Computed values

Compound  Space group  Case  Functional  Remark  Result  observed
first intermediate in the aqueous cleavage of the Si-O bond of Si(NH2)(OH)2-OSiH3 (a cluster model of silicon oxynitride) by HF2⁻ with NH4⁺  -  3 further explicit waters, etchant at 1 mol/L, its parts already together, associative path; at this point: adduct  B3LYP-D4/C-PCM  -  silicon–oxygen separation along the bond to the leaving group 1.659 Å; internuclear separation R(Si–F) of the new bond 1.718 Å; angle between the newly bound group and the leaving group at the reaction center 93 degrees  -
decomposition of CH3CH2OH* to CH3CH2O* + H* over Mo(110) in the presence of coadsorbed cyclopentadienyl (Cp) at 2.3 nm⁻²  -  slab area 1.75 × 10⁻¹⁴ cm² per cell  harmonic transition-state theory on optB88-vdW//rev-vdW-DF2  the same calculation in rev-vdW-DF2 missed its lab check on clean surfaces' barriers; any barrier to entering the layer is left out  log10 of the reactive sticking coefficient at 300 °C, neglecting site blocking by the layer 0.0  -
the gas-phase dissociative ionization e⁻ + TeCl(NiPr2) → Te(NiPr2)⁺ + Cl + 2 e⁻  -  -  B2GP-PLYP-D3(BJ)//ωB97X-D3(BJ)  not checked against measurements; a ground state's spin is unsure  thermochemical threshold E_th(0 K) 9.71 eV  -
iridium monosilicide  No. 62  MnP-type, b < a < c  r2SCAN meta-GGA  -  lattice constant a 5.541 Å; lattice constant b 3.250 Å; cell length c 6.270 Å  a = 5.558, b = 3.211, c = 6.273 Å (diffraction, on the paper's own axes)
Ni2Al3  No. 164  vacancy-assisted Sn migration, on the Al sublattice, in a pair with one Al vacancy  RPBE on r2SCAN geometries  not checked against measurements; an upper bound; activation energies built on it missed their lab check  in-plane migration barrier, (001) plane 1.11 eV; upper-bound activation energy for migration in three dimensions 1.56 eV; highest saddle-point energy for solute jumps, relative to the most stable solute–vacancy pair 0.70 eV  -
cleavage of the In-O bond of an In(OH)2(H2O)-OSn(OH)3 model cluster (oxide of In, Ga, Zn or Sn, e.g. IGZO, ITO) by HF in water  -  plus 3 explicit H2O, etchant conc. 1 M, route beginning with attachment of the incoming group to the metal  r2SCAN-D4/SMD//B3LYP-D4  this method missed its lab check; a structure keeps a stray imaginary mode; includes the metal's uptake of water; the metal may hold too few waters; forms with a further bridge, which can be much lower, were left out  Gibbs free energy of the product complex relative to the separated reactants at 25 °C -97.0 kJ/mol  -
a Ga vacancy with added 2 H near the interface of amorphous Al2O3 on amorphous InGaZnO4  -  2.2 Å into the amorphous InGaZnO4 from interface 1  HISS  one site in one model; shallow levels aren't counted; the passivant doesn't stay bonded at the defect; includes a wider rearrangement of the stack  most stable defect charge state with the Fermi energy at the amorphous InGaZnO4 valence-band edge 5 e; equilibrium defect charge in the n-type limit, E_F = E_C of amorphous InGaZnO4 -1 e  -
NiSi  Pnma  As-N pair (As on Si's site and N off-centre on a vacant Ni site), MnP type structure, 96-site supercell, 3.21 Å apart, on lattice sites 3.93 Å apart, sharing 1 host neighbour, N beside 3 Si and 1 Ni  r2SCAN meta-GGA  -  change in relaxation volume upon pair formation -0.1 Å3; greatest distance moved by a host atom 0.55 Å; Bader charge on As -0.11 e; closest As-Ni contact 2.27 Å; off-center displacement of As 0.08 Å; Bader charge on N -2.19 e  -